Calculated properties

With DFT-r2SCAN, we obtain for the (100) facet of pyrite-type manganese diselenide a valence band maximum below the vacuum level of 5.22 eV.
Calculations on the (111) facet of NaPb2ReO6 (Pa-3, no. 205) with DFT-r2SCAN (remark: perhaps lowered by a distortion) yield a surface formation energy of 0.35 J/m².
Calculations on BeCdAs4 (Pc) with r2SCAN+rVV10 yield a net magnetization of 0.00 μB/atom.
Calculations on the (170) surface of Mo3B4 (Immm) with DFT-PBEsol yield a surface formation energy of 2.71 J/m².
With HSEsol, we obtain for Ag3Sn5P6 (I-43m, no. 217) a calculated VBM–CBM gap of 0.90 eV.
With HISS, we obtain for Cd2Si3Se4S4 (P-4) a band gap calculated with HISS of 3.87 eV and a calculated E_g^dir − E_g (HISS) of 0.00 eV.
With r2SCAN+rVV10, we obtain for the (100) facet of TiP2O6S (Fdd2, no. 43) a valence band maximum below the vacuum level of 8.15 eV.
Calculations on TiTaRe2 (Fm-3m) with Meep, on r2SCAN yield a wire-grid polarizer extinction ratio at 365 nm of 56.7 dB and a transmittance of the wire-grid polariser at a wavelength of 365 nm of 57 %.
With DFT-HSE06, we obtain for ScNb3O6 (R-3, no. 148) a calculated min. direct gap of 1.09 eV, a calculated E_g (with SOC) of 1.08 eV, a mass density of 5.14 g/cm3 and a signed distance to the hull of all other phases (positive above) of 69 meV/atom.
With r2SCAN, from the elastic constants, we obtain for Ir2Pt3P10 (P2_1/c, no. 14) a longitudinal elastic wave velocity of the polycrystalline aggregate of 6.44 km s⁻¹, a polycrystalline transverse sound velocity of 3.87 km s⁻¹ and a Debye temperature (T_D) derived from the elastic tensor of 509 K.
With DFT-r2SCAN, we obtain for MgCuAs (P4/nmm, no. 129) a V/N of 16.4 A^3/atom. When it is measured, the volume is 16.31 Å³/atom (diffraction).
With r2SCAN+rVV10, we obtain for Li5SrMgBi2Sb (R3m, no. 160) a V/N of 23.0 A^3/atom.
Calculations on SrThV2O8 (P21/c) with r2SCAN+U yield a mass density of 5.72 g/cm3 and a signed distance to the hull of all other phases (positive above) of 9 meV/atom.
With DFT-r2SCAN, we obtain for the (101) surface of NdBO3 (Pnma) a surface formation energy of 0.92 J/m².
With DFT-HSE06, we obtain for Hf2ZrN4 (Cmcm, no. 63) (temperature: 300) a highest principal lattice thermal conductivity at 300 K from the Peierls–Boltzmann equation with the HSE06 hybrid functional of 19.21 W/m·K, a directionally averaged lattice thermal conductivity κ_L of the isotopically pure crystal at 300 K from the HSE06 phonon BTE of 12.36 W/m·K, a 4ph share of the total scattering rate of heat-carrying phonons at 300 K (HSE06 phonon BTE) of 11.8 %, a Λ at κ_cum/κ_L = 0.5 (HSE06 phonon BTE, 300 K) of 17.5 nm, a lattice thermal conductivity along the a axis at 300 K from the Boltzmann transport equation with HSE06 of 19.21 W/m·K and a b-axis lattice thermal conductivity at 300 K (HSE06, phonon BTE) of 9.69 W/m·K.
Calculations on BaBi3O4SeI (Pm) (gap: HSE06, wavelength: 248, period: 100, width: 30, height: 200) with r2SCAN with the gap of HSE06, with independent particles yield an index of refraction of the film at 248 nm of 2.83 and an imaginary refractive index k of the film at 248 nm of 1.56.
Calculations on Li2CaSi4S4 (P-3m1, no. 164) with DFT-HSE06 yield a calculated VBM–CBM gap of 1.56 eV.
Calculations on Mn5RuAl3B6 (Amm2, no. 38) with DFT-r2SCAN yield a mass density of 5.98 g/cm3, a signed distance to the hull of all other phases (positive above) of 82 meV/atom, a cohesive energy E_c of 5.09 eV/atom and a total density of states (TDOS) at E_F of 0.34 per eV per atom.
With DFT-r2SCAN, we obtain for the (12-32) facet of CoAlSi6 (R-3, no. 148) (non-spin-polarized) a vacuum work function of 4.61 eV.
Calculations on AsTe2 (P2_1/c, no. 14) (temperature: 300) with Boltzmann equation in r2SCAN+rVV10 yield a lattice thermal conductivity (κ_xx + κ_yy + κ_zz)/3 at 300 K (r2SCAN, BTE) of 0.86 W/m·K, a 300 K lattice thermal conductivity (LTC) in the lowest-κ direction from r2SCAN Boltzmann transport calculations of 0.50 W/m·K, an anisotropy factor κ_lat(max)/κ_lat(min) at T = 300 K from the BTE with the r2SCAN meta-GGA of 2.24, an average relative linewidth ⟨Γ/ω⟩ at 300 K from the r2SCAN phonon Boltzmann equation of 2.06 % and a relative coherence contribution to the lattice thermal conductivity at 300 K (BTE, r2SCAN) of 13.37 %.
Calculations on half-Heusler TiIrSb (gap: HSE06, wavelength: 248, period: 100, width: 30, height: 150) with r2SCAN with the gap of HSE06, with independent particles yield an index of refraction of the film at 248 nm of 3.14 and an imaginary refractive index k of the film at 248 nm of 3.13.
Calculations on the (10-14) facet of K2NaMoO3F3 (R3, no. 146) with r2SCAN+rVV10 yield a surface formation energy of 0.63 J/m².
With DFT-r2SCAN, we obtain for TiNb2C3 (I4/mmm) a formation energy from the elements of -0.78 eV/atom.
Calculations on PbBi6O12 (P-1, no. 2) with DFT-r2SCAN yield a formation energy from the elements of -1.12 eV/atom.
With DFT-r2SCAN, we obtain for KGa(PO4)F (Pna2_1, no. 33) a bulk modulus B of 91 GPa.
With r2SCAN+rVV10, we obtain for SrCaAlGeO6 (F-43m, no. 216) a V/N of 10.6 A^3/atom.
With r2SCAN+U+rVV10, we obtain for AlMoF6 (R-3, no. 148) (temperature: 300) (remark: without scattering by spins) a r2SCAN+U Boltzmann-transport lattice thermal conductivity κ_l along the highest-κ direction at 300 K of 15.58 W/m·K, an average κ_L at 300 K without isotope scattering (r2SCAN+U, phonon BTE) of 12.83 W/m·K, an a-axis lattice thermal conductivity κ_lat at 300 K (r2SCAN+U, phonon BTE) of 11.32 W/m·K, a lattice thermal conductivity along the b axis at 300 K (BTE, r2SCAN+U) of 11.32 W/m·K and a c-axis lattice thermal conductivity at 300 K from the Boltzmann transport equation with r2SCAN+U of 15.58 W/m·K.
Calculations on CuPtF6 (P-1) (temperature: 300) with DFT-HSE06 yield a 4ph share of the total scattering rate of heat-carrying phonons at 300 K (HSE06 phonon BTE) of 10.7 % and a Λ at κ_cum/κ_L = 0.5 (HSE06 phonon BTE, 300 K) of 8.6 nm.
Calculations on SnGe3Se4 (R3m, no. 160) (temperature: 900, bands: hse06, carriers: electrons, doping: 19) with strained cells' stresses (r2SCAN+rVV10) yield a longitudinal modulus used as AMSET input of 69 GPa.
Calculations on AgSi2As3 (Cc, no. 9) with DFT-r2SCAN yield a calculated VBM–CBM gap of 0.18 eV.
Calculations on GaHf2TaO8 (I-42m, no. 121) with DFT-PBEsol yield a V/N of 10.5 A^3/atom.
Calculations on the (001) surface of Tl2Ni2O7 (C2) (no spin) with r2SCAN+U yield a valence band maximum below the vacuum level of 6.54 eV.